{"formula": "HfGeO4", "sg": "I41/a", "xc": "DFT-r2SCAN", "volume [Å³ per atom]": 10, "observed": "volume 10.34 Å³/atom (diffraction)"}
{"formula": "Mn₂CrO₅", "sg": "No. 13", "xc": "r²SCAN+U", "volume [Å³ per atom]": 10}
{"formula": "Y1.25Sc0.75O3", "sg": "Ia-3", "case": "random alloy", "xc": "DFT-r2SCAN", "volume [Å³ per atom]": 14}
{"formula": "NbₓSc₁₋ₓB₂ (x = 0.25)", "sg": "No. 191", "case": "random solid solution", "xc": "DFT-r2SCAN", "volume [Å³ per atom]": 10}
{"formula": "Bi2Mo3O12", "sg": "P21/c", "xc": "DFT-r2SCAN", "volume [Å³ per atom]": 14, "observed": "volume 13.99 Å³/atom (diffraction)"}
{"formula": "TlAlGeS₃", "sg": "No. 11", "xc": "DFT-r2SCAN", "volume [Å³ per atom]": 23}
{"formula": "La2ZnIrO6", "sg": "P21/c", "xc": "DFT-r2SCAN", "volume [Å³ per atom]": 13}
{"formula": "Ta₁₋ₓAuₓ (x = 0.25)", "sg": "No. 229", "case": "random solid solution", "xc": "DFT-r2SCAN", "volume [Å³ per atom]": 18}
{"formula": "AlB2-type YbB₂", "xc": "DFT-r2SCAN", "volume [Å³ per atom]": 12, "observed": "volume 11.38 Å³/atom (diffraction)"}
{"formula": "Lu₂Ti₀.₂Sn₁.₈O₇", "sg": "No. 227", "case": "random solid solution", "xc": "DFT-r2SCAN", "volume [Å³ per atom]": 12}
{"formula": "Co₂₁Ga₀.₅Cr₁.₅B₆", "sg": "No. 225", "case": "random solid solution", "xc": "DFT-r2SCAN", "volume [Å³ per atom]": 10}
{"formula": "YₓMg₁₋ₓB₂ (x = 0.75)", "sg": "No. 191", "case": "random solid solution", "xc": "DFT-r2SCAN", "volume [Å³ per atom]": 12}
{"formula": "SrW0.65Mo0.35O4", "sg": "I41/a", "case": "random alloy", "xc": "DFT-r2SCAN", "volume [Å³ per atom]": 15}
{"formula": "stannite CuZn2GaSe4", "sg": "I-42m", "xc": "DFT-r2SCAN", "volume [Å³ per atom]": 22}
{"formula": "Sr₃Al₄O₉", "sg": "No. 2", "xc": "DFT-r2SCAN", "volume [Å³ per atom]": 14}
{"formula": "ordered Cd₀.₅Zn₀.₅Se", "sg": "No. 115", "xc": "r²SCAN+rVV10", "volume [Å³ per atom]": 25}
{"formula": "Ta₁₋ₓVₓ (x = 0.5)", "sg": "No. 229", "case": "random solid solution", "xc": "DFT-r2SCAN", "volume [Å³ per atom]": 16}
{"formula": "ScPtZn", "sg": "No. 63", "xc": "DFT-r2SCAN", "volume [Å³ per atom]": 17}
{"formula": "CaSnₓRh₁₋ₓO₃ (x = 0.5)", "sg": "No. 62", "case": "random solid solution", "xc": "DFT-r2SCAN", "volume [Å³ per atom]": 12}
{"formula": "Ti₂.₅Sc₂.₅Ge₃", "sg": "No. 193", "case": "random solid solution", "xc": "DFT-r2SCAN", "volume [Å³ per atom]": 18}
{"formula": "Mg₂Ge₀.₇₄₃Si₀.₂₅₇", "sg": "No. 225", "case": "random solid solution", "xc": "DFT-r2SCAN", "volume [Å³ per atom]": 21}
{"formula": "TiₓHf₁₋ₓP₂ (x = 0.5)", "sg": "No. 62", "case": "random solid solution", "xc": "DFT-r2SCAN", "volume [Å³ per atom]": 15}
{"formula": "Al4SnO7", "sg": "Pmn21", "xc": "DFT-r2SCAN", "volume [Å³ per atom]": 14}
{"formula": "LaSc0.5Pd0.5O3", "sg": "Pnma", "case": "random alloy", "xc": "DFT-r2SCAN", "volume [Å³ per atom]": 13}
{"formula": "MgGeₓSi₁₋ₓAs₂ (x = 0.5)", "sg": "No. 122", "case": "random solid solution", "xc": "DFT-r2SCAN", "volume [Å³ per atom]": 24}
{"formula": "Ni₂Si(P₂O₇)₂", "sg": "No. 15", "xc": "r²SCAN+U", "volume [Å³ per atom]": 12, "observed": "volume 11.64 Å³/atom (295 K, diffraction)"}
{"formula": "Ti5Ge1.5Si1.5", "sg": "P63/mcm", "case": "random alloy", "xc": "DFT-r2SCAN", "volume [Å³ per atom]": 16}
{"formula": "Gd1.25Y0.75Ti2O7", "sg": "Fd-3m", "case": "random alloy", "xc": "DFT-r2SCAN", "volume [Å³ per atom]": 12}
{"formula": "BeZnGe₂As₄", "sg": "No. 82", "xc": "DFT-r2SCAN", "volume [Å³ per atom]": 21}
{"formula": "LuHI2", "sg": "P63/mmc", "xc": "r²SCAN+rVV10", "volume [Å³ per atom]": 25}
{"formula": "Sr4Ir0.5Pd0.5O6", "sg": "R-3c", "case": "random alloy", "xc": "DFT-r2SCAN", "volume [Å³ per atom]": 15}
{"formula": "ZnₓNi₁₋ₓCr₂O₄ (x = 0.25)", "sg": "No. 227", "case": "random solid solution", "xc": "r²SCAN+U", "volume [Å³ per atom]": 10}